DFT results

[r2SCAN] ordered LiBr0.25Cl0.75 [Pm-3m, cubic]: average volume per atom = 17.7 Å3/atom
[r2SCAN+rVV10] W2TeSSe2 [Pm]: average volume per atom = 21.3 Å3/atom
[GFN1-xTB (tight binding)] β-tin elemental silicon: average volume per atom = 16.8 Å3/atom [observed: Si (Fd-3m): volume = 20.02 Å³/atom (diffraction)]
[GFN1-xTB (tight binding)] Si10C8SnGe [P1, triclinic]: average volume per atom = 13.4 Å3/atom
[PET-MAD-S 1.6 (machine-learned potential)] ordered AlP0.5As0.5 [C2, monoclinic]: average volume per atom = 21.7 Å3/atom
[PBEsol] N-melilite (Y2Si3N4O3): average volume per atom = 11.7 Å3/atom
[MACE-MPA-0 (machine-learned potential)] ScAlInN3 [Cc, monoclinic]: average volume per atom = 13.5 Å3/atom
[PET-OMat-S (machine-learned potential)] InAlAsSb [P3m1, trigonal]: average volume per atom = 29.7 Å3/atom